Q: What does LAK give for tin zirconium titanium oxide (Sn₂ZrTiO₆) [P4mm]?
A: The mean atomic volume is 14 Å³ per atom.

Q: What does GFN1-xTB (tight binding) give for In₅PAs₄ [I4̄]?
A: The mean atomic volume is 28 Å³ per atom.

Q: What does DFT (PBE) give for Ag₃AsSe₃ [R3c]?
A: The mean atomic volume is 25 Å³ per atom.
Experiment gives it a volume of 23.06 Å³/atom (diffraction).

Q: What does MACE-MPA-0 (machine-learned potential) give for AlNO₄ [I4̄]?
A: The mean atomic volume is 11 Å³ per atom.

Task: estimate the SevenNet-0 (machine-learned potential) result for FePd [R-3m].
Answer: mean atomic volume 14 Å³ per atom

Q: What does r²SCAN+rVV10 give for hafnium zirconium selenide (HfZr₃Se₈) [P3̄m1] (biaxially strained by +1.6% in the (0001) plane)?
A: The mean atomic volume is 26 Å³ per atom.

Q: What does PET-OMAD-S (machine-learned potential) give for AlGa₂PAs₂ [I4̄m2]?
A: The mean atomic volume is 22 Å³ per atom.

Task: estimate the DFT (PBEsol) result for hexagonal FeTe.
Answer: mean atomic volume 18 Å³ per atom
In experiments on it, the volume is 17.67 Å³/atom (diffraction).

Task: estimate the PBE+D3(BJ) result for MoPtS4 [P-6m2] (-0.8% uniaxial strain along [11-20]).
Answer: mean atomic volume 18 Å³ per atom

Q: What does PET-OMAD-S (machine-learned potential) give for aluminum indium arsenide (AlIn₅As₆) [Cm] (uniaxial strain ∥ [010]: +2%)?
A: The mean atomic volume is 27 Å³ per atom.

Q: What does PET-MAD-S 1.6 (machine-learned potential) give for the Cu-Au-Sn compound CuAuSn [I4/mmm] (biaxially strained by -1.5% in the (110) plane)?
A: The mean atomic volume is 18 Å³ per atom.

Q: What does r2SCAN meta-GGA give for barium niobium tin oxide (Ba₂NbSnO₆) [I4/m]?
A: The mean atomic volume is 15 Å³ per atom.

Task: estimate the DFT (PBEsol) result for Na3Cu5O4 [Cm] (-1.6% biaxial strain in the (001) plane).
Answer: mean atomic volume 14 Å³ per atom

Task: estimate the DFT (PBEsol) result for magnesium copper tin selenide (MgCu₂SnSe₄) [C2/m].
Answer: mean atomic volume 19 Å³ per atom

Q: What does PBE+D3(BJ) give for Al₂NP [R3m]?
A: The mean atomic volume is 15 Å³ per atom.

Task: estimate the DFT (PBE) result for CSi₃ [R3m].
Answer: mean atomic volume 15 Å³ per atom

Task: estimate the r²SCAN+rVV10 result for BN [Fmm2] (uniaxial strain ∥ [010]: -3%).
Answer: mean atomic volume 9 Å³ per atom
Measurements on unstrained BN (F-43m) find a volume of 5.91 Å³/atom (diffraction).

Task: estimate the DFT (PBEsol) result for BAlNP [R3m].
Answer: mean atomic volume 11 Å³ per atom

Q: What does WC give for Ti2PtPdSi4 [Pm] (-2.4% biaxial strain in the (100) plane)?
A: The mean atomic volume is 15 Å³ per atom.

Task: estimate the DFT (PBEsol) result for indium gallium aluminum antimonide (InGaAlSb₃) [P3m1].
Answer: mean atomic volume 31 Å³ per atom

Q: What does DFT (PBE) give for praseodymium vanadium carbide (Pr₇V₄C₉) [C2/m]?
A: The mean atomic volume is 18 Å³ per atom.

Q: What does MACE-MPA-0 (machine-learned potential) give for TaBiP2O10 [Pm]?
A: The mean atomic volume is 14 Å³ per atom.

Task: estimate the r2SCAN meta-GGA result for the Au-Tl compound AuTl₃ [Pm3̄n].
Answer: mean atomic volume 27 Å³ per atom

Task: estimate the DFT (PBE) result for gallium aluminum oxide (GaAlO₃) [R3] (biaxially strained by +1.5% in the (0001) plane).
Answer: mean atomic volume 10 Å³ per atom

Task: estimate the rev-vdW-DF2 result for CrAlO2Cl2 [Pmm2] (+3% uniaxial strain along [010]).
Answer: mean atomic volume 16 Å³ per atom

Task: estimate the LAK result for GeSi₃C₄ [P3m1].
Answer: mean atomic volume 11 Å³ per atom

Q: What does PET-OMAD-S (machine-learned potential) give for Ag2InGaTe4 [Ama2] (+2% biaxial strain in the (001) plane)?
A: The mean atomic volume is 32 Å³ per atom.

Task: estimate the r2SCAN meta-GGA result for TaTiSiGe [Pmm2] (uniaxial strain ∥ [010]: +2%).
Answer: mean atomic volume 16 Å³ per atom

Task: estimate the DFT-LDA result for ZrTiSi2 [Pmc21] (+1% uniaxial strain along [100]).
Answer: mean atomic volume 16 Å³ per atom

Q: What does DFT (PBEsol) give for PdCuIn [P3m1]?
A: The mean atomic volume is 16 Å³ per atom.

Task: estimate the DFT (PBE) result for the Nb-Mn-Co compound NbMnCo [Amm2].
Answer: mean atomic volume 13 Å³ per atom

Q: What does r²SCAN+D3(BJ) give for Ga3AlSb4 [R3m] (+1% uniaxial strain along [0001])?
A: The mean atomic volume is 29 Å³ per atom.